Calculated properties

| Formula | Symmetry | Case | expt. | Method | Remark | Result |
|---|---|---|---|---|---|---|
| BaZrN2 | P4/nmm | (100) surface, 6.2 Å film | - | DFT (PBEsol) | - | CBM depth below vacuum 1.54 eV |
| tetragonal BaSr2AlO4F | I4/mcm | bismuth atom occupying a strontium lattice site (Bi_Sr), 1 out of 8 | - | BLYP | - | M_tot per cell 1 Bohr magnetons; largest local magnetic moment (spin contribution) 0.545 Bohr magnetons |
| cubic PdAuIn2 | Fm-3m | - | - | MACE-MPA-0 (machine-learned potential) | - | compression modulus 86 GPa |
| triclinic AuAsTe | P-1 | (001)-oriented surface, 12.1 Å slab | - | HSE06 hybrid DFT | - | theoretical energy band gap 0.00 eV |
| monoclinic Co2PdSe4 | C2/m | - | - | HSE06 hybrid DFT | - | heat of formation -0.35 eV per atom |
| tetragonal CaGa3Al | I4mm | (100)-oriented surface, 8.6 Å slab | - | HSE06 hybrid DFT | doubtful: it includes the strain energy of another functional's geometry | surface energy γ 0.72 J/m^2 |
| tetragonal YInV2O8 | I-4m2 | - | - | HSE06 hybrid DFT | - | theoretical energy band gap 4.24 eV |
| cubic BaZrO3 | Pm-3m | Pd substituting for Zr, 1 in 8 | undoped BaZrO3 (Pm-3m): band gap = 4.93 eV (powder, diffuse reflectance) | DFT (PBEsol) | - | theoretical largest energy gap near the Fermi level 1.325 eV; theoretical ε(lowest unoccupied) − ε(highest occupied) 1.325 eV |
| trigonal SbSeCl | P3m1 | sheet, number of layers: 1 | - | HSE12 | doubtful | ionisation energy 6.40 eV |
| rhombohedral TiCl2 | R3m | - | TiCl2 (P-3m1): density = 3.13 g/cm³ (298 K, printed as relative density) | r2SCAN+D3(BJ) | - | unit cell dimension a 3.246 angstrom; unit-cell parameter c 18.70 angstrom; crystal density 3.466 g/cc; nearest-neighbor distance averaged over all atoms 2.450 angstrom; mean spacing of neighbouring layers 6.234 angstrom |
| MgLaSn | Fmmm | - | - | DFT-LDA | - | cell volume per atom 27.3 Å^3/atom |
| Pd7ZnSb2As2 | C2/m | - | - | HSE12s | - | mean density of states in a window of roughly ±0.4 eV centred on EF 0.344 states/eV per atom |
| tetragonal Y2PdCu3Ga4 | P-4m2 | neutral gallium vacancy (V_Ga) (site 3 of 3), 30-atom simulation cell | - | HSE06 hybrid DFT | - | mean density of states in a window of roughly ±0.4 eV centred on EF 0.403 states/eV per atom |
| trigonal CsCdVCl6 | P312 | - | - | HSE06 hybrid DFT | doubtful | theoretical largest energy gap near the Fermi level 2.883 eV |
| rhombohedral Ca2Pt3Cu | R-3m | neutral copper on the calcium site (Cu_Ca), 24-atom simulation cell | - | r2SCAN+SOC | - | mean density of states in a window of roughly ±0.4 eV centred on EF 0.461 states/eV per atom |
| hexagonal FrYO2 | P6_3/mmc | - | - | HISS | - | theoretical energy band gap 4.63 eV |
| PbPo | Fm-3m | neutral Po-on-Pb antisite, 32-atom cell | - | TPSS | doubtful | M_tot per cell 0.007 Bohr magnetons; largest local magnetic moment (spin contribution) 0.002 Bohr magnetons |
| monoclinic SrYAgSe3 | C2/m | neutral argon interstitial (Ar_i), pure-element reservoirs, 36-atom supercell | - | r2SCAN meta-GGA | - | E_f 2.11 eV |
| trigonal MgPb2S2Se | P3m1 | - | - | r2SCAN meta-GGA | - | cell volume per atom 24.6 Å^3/atom |
| TaNb2W2Mo | - | (100) film, thickness t ≈ 10 Å (ordered-cell indices), Al substitution at the outermost Mo sites | - | HSE06 hybrid DFT | - | theoretical energy band gap 0.00 eV |
| Pt2NiZn | P4/mmm | neutral H interstitial, 32-atom cell | - | r2SCAN meta-GGA | - | maximum change in position of a host atom 0.120 angstrom |
| tetragonal ordered LaRh2Ga1.5Al0.5 | P-4m2 | neutral rhodium vacancy (V_Rh) (site 3 of 3), pure-element reservoirs, 30-atom supercell | - | MACE-MPA-0 (machine-learned potential) | - | E_f 1.85 eV |
| rhombohedral CsLaTe2 | R3m | (11-20)-oriented surface, 11.7 Å slab | - | DFT (PBEsol) | - | ionisation energy 4.13 eV |
| HfW2TiSi4 | Pm | Ta substituting for Ti, 1 in 4 | - | TASK | - | mean density of states in a window of roughly ±0.4 eV centred on EF 0.301 states/eV per atom |